| Crystal | Symmetry | System | Functional | Remark | Result | measured |
|---|---|---|---|---|---|---|
| Hg1 In2 Se4 | I-4 | +0.75% (001) biaxial strain | DFT (PBE) | - | lowest optical phonon at the zone centre (negative if imaginary) 42.82 cm⁻¹ | - |
| NbS2 | P63/mmc | - | PBE+D3(BJ) | - | density 4.795 g/cm³; mean distance to the nearest neighbour 2.465 Å; lattice constant a 3.300 Å; lattice constant c 11.53 Å; mean distance from the Nb site to its 6 nearest neighbours 2.465 Å | density 4.41 g/cm³ (hexagonal), a = 3.31, c = 11.89 Å (2H) |
| SrPbBr4 | P4/nmm | - | r²SCAN+D3(BJ) | - | density 5.320 g/cm³; mean distance to the nearest neighbour 2.989 Å; lattice constant a 5.701 Å; lattice constant c 11.80 Å; mean distance from the Br site to its first shell of neighbours 3.458 Å | - |
| NbV | Pm-3m | - | DFT (PBE) | - | elastic constant C44 12.84 GPa; Poisson's ratio (Hill average) 0.433; longitudinal speed of sound in a polycrystal 5.276 km/s; transverse speed of sound in a polycrystal 1.814 km/s; elastic Debye temperature 243.8 K | Nb0.5V0.5 (alloy, Im-3m): Debye temperature 305 K (calorimetric); NbV (alloy, Im-3m): Poisson's ratio 0.381 (Hill average of constants from in-situ neutron diffraction) |
| zinc blende GaP | - | - | HSE06 hybrid DFT | - | theoretical band gap 2.3 eV | band gap 2.25 eV (zincblende, indirect) |
| Mg3 O4 Zn1 | Cmmm | -1.2% (001) biaxial strain | AM05 | - | volume 9 Å³ per atom | - |
| Co3 Ru1 Si8 | C2/m | - | GFN1-xTB (tight binding) | - | lowest optical phonon at the zone centre (negative if imaginary) -42.67 cm⁻¹ | - |
| Al2 Ba1 O6 Ti1 | P2<sub>1</sub>/m | - | DFT (PBE) | - | mean electron mass 1.00 electron masses | - |
| Sr2NbTiO6 | P4/mmm | - | SevenNet-l3i5 (machine-learned potential) | without LO-TO splitting | top optical phonon 596 cm⁻¹ | - |
| Al1 Cd1 Ga1 S4 | I-4 | -2% (110) biaxial strain | HSEsol | - | theoretical smallest direct gap 3.393 eV | - |
| CoRhAsBi | P3m1 | - | PET-OMat-S (machine-learned potential) | - | shear modulus (Hill average) 31.38 GPa; Young's modulus (Hill average) 86.71 GPa; elastic constant C11 150.6 GPa; elastic constant C12 104.6 GPa; elastic constant C13 106.5 GPa; elastic constant C33 162.2 GPa | - |
| Zn3FeBr8 | - | sheet | DFT (PBEsol) | - | net moment 0.3 μB per atom | - |